DFT results

compound	symmetry	case	method	remark	result	experiment
Ru<sub>6</sub>PtNi<sub>2</sub>	P-3m1, #164	at a pressure of 1.5 GPa	LDA	-	DOS near E<sub>F</sub> (about ±0.2 eV) 1.277 states/eV per atom	-
TiCo<sub>6</sub>Al<sub>6</sub>	Immm, #71	-2% (001) biaxial strain	EAM (force field)	doubtful: it relaxed to a cell whose proportions differ from the given one's by over 8%	mean atomic volume 14.3 Å^3/atom	-
Cr<sub>2</sub>ZrTi<sub>2</sub>CO<sub>4</sub>	Imm2, #44	with the lattice vectors of Cr<sub>2</sub>ZrTi<sub>2</sub>CN<sub>4</sub>	PBEsol+DMFT	-	maximum long-time d-shell magnetic moment in the paramagnetic phase 2.748 Bohr magnetons; highest instantaneous on-site magnetic moment of the d electrons 3.194 Bohr magnetons	-
Hf2N2Se	P63/mmc	-	HSE03	-	computed direct band gap 2.594 eV	-
Sc<sub>2</sub>Fe<sub>3</sub>Ir	R-3m, #166	moments aligned ↑↑↓	LDA+SOC	-	DOS near E<sub>F</sub> (about ±0.2 eV) 1.309 states/eV per atom; largest atomic spin magnetic moment 1.321 Bohr magnetons; largest orbital moment magnitude on any atom 0.066 Bohr magnetons; relative energy ΔE (FM start = 0) 67.62 meV per Fe atom	-
TaTcIrAl	P4<sub>2</sub>/mmc, #131	-	LAK	-	DOS near E<sub>F</sub> (about ±0.2 eV) 0.082 states/eV per atom	-
TaAg8	I4/mmm	-1.6% biaxial strain in the (001) plane	HSE06	-	DOS near E<sub>F</sub> (about ±0.2 eV) 0.469 states/eV per atom	-
Cu<sub>8</sub>Ge	I4/mmm, #139	-	PET-OMat-S (machine-learned potential)	-	Voigt–Reuss–Hill shear modulus 40.40 GPa; aggregate Young's modulus Y (VRH) 109.6 GPa; elastic constant C<sub>11</sub> 199.7 GPa; elastic constant C<sub>12</sub> 67.28 GPa; elastic constant C<sub>13</sub> 113.7 GPa; elastic constant C<sub>33</sub> 152.4 GPa	-
Mg2HfZrN4	P2/m	-	PET-OMAD-S+D3(BJ) (machine-learned potential)	-	lowest zone-center optical phonon frequency (negative if imaginary) 116.2 cm-1	-
Zr<sub>12</sub>Al<sub>5</sub>InN<sub>6</sub>	P-62m, #189	-	r²SCAN	-	mean atomic volume 16.6 Å^3/atom	-
Na2HgSnSSe3	Cm	-	optB88-vdW	-	E<sub>form</sub> -0.74 eV/atom	-
In<sub>2</sub>Ga<sub>2</sub>ZnCuO<sub>8</sub>	Pm, #6	-	LDA	-	net magnetic moment μ 0.07 Bohr magnetons per atom	-
H<sub>2</sub>MgF<sub>4</sub>	C2/m, #12	-	r2SCAN-L	doubtful	hole effective mass m<sub>h</sub>* harmonically averaged over directions 3.252 m₀	-
Nb3MoRu2	P4/mmm	-1.5% uniaxial strain along [001]	GGA-PBEsol	-	reflectivity at 589 nm 66.33 %; RI at 589 nm 4.223; extinction coefficient κ (λ = 589 nm) 4.785; RI at 193 nm 0.923; extinction coefficient κ (λ = 193 nm) 3.137	-
Ru<sub>4</sub>CuPt<sub>3</sub>Al<sub>8</sub>	I4/mmm, #139	-	PET-OMat-S (machine-learned potential)	-	bulk elastic modulus 182 GPa	-
LaFeGa5	P4/mmm	-	GGA-PBEsol	not the ground state; doubtful	DOS near E<sub>F</sub> (about ±0.2 eV) 0.465 states/eV per atom	-
Ba2CoZnO2S2	P3m1	+2.4% biaxial strain in the (0001) plane	HSEsol	-	largest atomic spin magnetic moment 2.593 Bohr magnetons	-
lutetium trifluoride	Pmmn, #59	with the lattice vectors of LaF<sub>3</sub>	HSE06	-	computed E<sub>gap</sub> 7.92 eV	-
anatase titania	I4<sub>1</sub>/amd, #141	-	GGA-PBEsol	-	average electron effective mass 0.56 m₀	electron mass = 1 m_e (anatase, smallest effective mass, slightly oxygen-deficient)
Sr2PdLiAs2	Pmmn	-	GGA-PBEsol	-	mean atomic volume 23.2 Å^3/atom	-
CaSc<sub>2</sub>FeO<sub>6</sub>	R-3, #148	-	WC	-	net magnetic moment μ 0.20 Bohr magnetons per atom	-
La<sub>4</sub>Pd<sub>3</sub>Rh	P-1, #2	-2% (001) biaxial strain	HSE06	-	computed E<sub>gap</sub> 0.00 eV	-
C<sub>6</sub>H<sub>5</sub>BrN<sub>2</sub>	P-1, #2	-	rVV10	doubtful	hole effective mass m<sub>h</sub>* harmonically averaged over directions 3.502 m₀	-
potassium peroxide	Cmce, #64	-1.5% uniaxial strain parallel to [100]	HSE06	-	mean atomic volume 19.1 Å^3/atom	unstrained KO (Cmce): volume = 19.10 Å³/atom (diffraction)
C<sub>2</sub>H<sub>6</sub>Cl<sub>5</sub>TaTe	Cmc2<sub>1</sub>, #36	[010]–[001] shear strain: +5.4%	HSE06+D3	-	computed direct band gap 2.801 eV; ΔE vs. the undeformed cell 0.805 meV/atom; shearing stress (τ) 0.263 GPa	-
FePtSe	P-3m1, #164	-	LDA	-	DOS near E<sub>F</sub> (about ±0.2 eV) 0.744 states/eV per atom; degree of spin polarisation around E<sub>F</sub> 14.66 %; largest atomic spin magnetic moment 2.317 Bohr magnetons	-
Si<sub>2</sub>PN<sub>3</sub>	P2<sub>1</sub>, #4	-	evGW0@r2SCAN	-	computed E<sub>gap</sub> 3.10 eV	-
Hf<sub>2</sub>FePtSb<sub>2</sub>	I-42d, #122	-	ωB97X	-	computed direct band gap 5.769 eV	-
manganese(II) selenide	P6<sub>3</sub>/mmc, #194	-	GGA-PBEsol	not the ground state	DOS near E<sub>F</sub> (about ±0.2 eV) 0.806 states/eV per atom; average electron speed at the Fermi level 3.831 10⁵ m/s; degree of spin polarisation around E<sub>F</sub> -8.22 %; Voigt–Reuss–Hill shear modulus 31.75 GPa; aggregate Young's modulus Y (VRH) 76.72 GPa; elastic constant C<sub>11</sub> 84.63 GPa	-
BeZn<sub>2</sub>Se<sub>2</sub>Te	P3m1, #156	-	LDA	-	hole effective mass m<sub>h</sub>* harmonically averaged over directions 0.264 m₀	-
Li<sub>2</sub>MgBr<sub>4</sub>	Cmmm, #65	+0.8% uniaxial strain parallel to [010]	HSE06	-	computed E<sub>gap</sub> 5.84 eV	-
LaClAt<sub>2</sub>	R3m, #160	+3% (0001) biaxial strain	PET-MAD-S 1.6+D3(BJ) (machine-learned potential)	-	ΔE vs. the undeformed cell 19.27 meV/atom; average of the two in-plane principal stresses (tension taken as positive) 2.392 GPa	-